Calculated properties

Within r2SCAN+rVV10, anti-Ruddlesden–Popper Ba4As2O [I4/mmm] is found to have a Pugh's ratio B/G of 1.80, a longitudinal wave velocity of 3.84 km s⁻¹, a speed of sound (transverse waves) of 2.17 km s⁻¹, a mean sound velocity v_m of 2.41 km s⁻¹, a θ_D of 225 K and a minimum lattice thermal conductivity κ_min of 0.45 W/(m K).
Within r2SCAN+rVV10 shifted to the HSE06 gap, Ba₂AsBr [R-3m, #166] is found to have a n_o(589 nm) of 2.74 and a refractive index at 589 nm for light polarized along c of 2.72.
Within r2SCAN+U, A-site-ordered perovskite NdCu₃Fe₄O₁₂ is found to have a net non-4f magnetic moment of 0.00 μB per formula unit.
Nb₃Au₂ [I4/mmm, #139] was studied in r2SCAN meta-GGA, where its average volume per atom equals 17.7 A^3/atom. Measurements on Nb3Au2 (I4/mmm) find a volume of 17.34 Å³/atom (diffraction).